Calculated properties

| compound | space group | functional | result | experiment |
|---|---|---|---|---|
| trigonal BaMg<sub>2</sub>Bi<sub>2</sub> | P-3m1, No. 164 | r2SCAN+rVV10, at 300 K with vibrations | equilibrium volume at 300 K (r2SCAN + phonons) 34.25 Å³ per atom | volume = 33.63 Å³/atom (diffraction) |
| orthorhombic Sr<sub>2</sub>Au<sub>3</sub>Sb | Fmmm, No. 69 | r2SCAN meta-GGA | net spin moment 0.00 μ_B/atom | - |
| hexagonal BaYZn<sub>2</sub>Ge<sub>2</sub> | P6<sub>3</sub>/mmc, No. 194 | r2SCAN meta-GGA | largest local moment 0.10 μ_B; magnetic polarization J 0.05 T; absolute spin polarisation at the Fermi level 24 % | - |
| hexagonal YNb<sub>6</sub>Sn<sub>6</sub> | P6/mmm, No. 191 | r2SCAN, with independent particles | film extinction coefficient at 248 nm 2.69; 248 nm refractive index (RI) of the film 2.49 | - |